Computed values

## CsCoBr3 (P63/mmc)
r2SCAN+U+rVV10 results
volume: 30.5 Å³/atom

## monoclinic AlTa₆Ge (C2, monoclinic)
GGA-PBE results
volume: 17.7 Å³/atom

## tetragonal Tc₂Os₂Sr₃O₁₂ (P4̄, tetragonal)
r²SCAN results
volume: 12.6 Å³/atom

## Os2WSi (Pnma)
GGA-PBE results
volume: 14.6 Å³/atom

## NiAs-type chromium(II) selenide
r2SCAN+rVV10 results
volume: 19.0 Å³/atom
experimental value: volume = 17.69 Å³/atom (diffraction)

## NaEuTi2O6 (Cm)
r²SCAN results
volume: 11.3 Å³/atom

## cubic AgTlCs₂Cl₆ (Fm3̄m, cubic)
r²SCAN results
volume: 29.8 Å³/atom

## CuMnI3 (C2221)
r2SCAN+rVV10 results
volume: 33.0 Å³/atom

## tetragonal Ta₂Ag₂SrO₇ (I4/mmm, tetragonal)
r2SCAN+rVV10 results
volume: 13.7 Å³/atom

## orthorhombic PtRb₆S₂ (Immm, orthorhombic)
r2SCAN+rVV10 results
volume: 38.4 Å³/atom

## monoclinic TiMnI₅ (C2/m, monoclinic)
r2SCAN+U+rVV10 results
volume: 35.5 Å³/atom

## triclinic TiCuLiBr₆ (P1, triclinic)
HSEsol results
volume: 25.1 Å³/atom

## tetragonal NbLiN₂ (I4₁/amd, tetragonal)
r²SCAN results
volume: 10.0 Å³/atom

## orthorhombic USr₇Ge₈ (Cmm2, orthorhombic)
GGA-PBE results
volume: 28.4 Å³/atom

## monoclinic Ga₃SeS₂ (C2/m, monoclinic)
r²SCAN results
volume: 32.5 Å³/atom

## cubic SnHf₃ (Pm3̄n, cubic)
r²SCAN results
volume: 21.6 Å³/atom